First-principles data

Crystal; Symmetry; Case; Functional; Remark; Result; experimental value
Zr₃Se₄Te₂; P-3m1, trigonal; -; r2SCAN+D3(BJ); -; "ρ_calc 5.707 g/cm³; nearest-neighbor distance averaged over all atoms 2.735 Å; unit cell dimension a 3.848 Å; lattice constant c 19.16 Å; mean distance between the zirconium site and the 6 closest atoms 2.761 Å"; -
BaZrN₂; P4/nmm, tetragonal; -; r2SCAN; -; "ρ_calc 5.829 g/cm³; nearest-neighbor distance averaged over all atoms 2.237 Å; unit cell dimension a 4.171 Å; lattice constant c 8.404 Å; mean distance between the zirconium site and the 5 closest atoms 2.168 Å"; a = 4.161, c = 8.392 Å (powder, diffraction)
cubic potassium tantalum oxide; -; +0.5% [110] uniaxial strain; r2SCAN; -; "ρ_calc 6.959 g/cm³; nearest-neighbor distance averaged over all atoms 2.163 Å; minimum first-shell distance around O 1.997 Å; d_max from O to its first coordination shell 2.001 Å; mean ε_trans -0.129 %"; unstrained KTaO3 (cubic perovskite, Pm-3m): density = 7.022 g/cm³ (calculated from crystal structure)
BaIn₂H₂; P-3m1, trigonal; -; PBEsol; doubtful; "ρ_calc 6.098 g/cm³; nearest-neighbor distance averaged over all atoms 2.081 Å; mean radius of the first coordination shell around the indium site 1.892 Å"; -
LaAg₂Ga₂; I4/mmm, tetragonal; -; r2SCAN; -; "ρ_calc 7.790 g/cm³; nearest-neighbor distance averaged over all atoms 2.714 Å; unit cell dimension a 4.489 Å; lattice constant c 10.45 Å; mean distance between the lanthanum site and the 16 closest atoms 3.423 Å"; -
SrSb₃; C2/m, monoclinic; -; r2SCAN; -; "ρ_calc 5.495 g/cm³; nearest-neighbor distance averaged over all atoms 2.976 Å; unit cell dimension a 13.07 Å; cell parameter along the b axis 8.755 Å; lattice constant c 5.187 Å; interaxial angle β in the conventional cell 112.7 deg"; -
GaSnIO₆; P312, trigonal; -; r2SCAN; -; "ρ_calc 5.632 g/cm³; nearest-neighbor distance averaged over all atoms 1.972 Å; unit cell dimension a 5.146 Å; lattice constant c 5.288 Å; mean distance between the tin site and the 6 closest atoms 2.491 Å"; -
V₂NiSi₂; Immm, orthorhombic; -; r2SCAN; -; "ρ_calc 5.772 g/cm³; nearest-neighbor distance averaged over all atoms 2.336 Å; unit cell dimension a 3.569 Å; cell parameter along the b axis 4.894 Å; lattice constant c 7.142 Å; mean distance between the vanadium site and the 15 closest atoms 2.786 Å"; -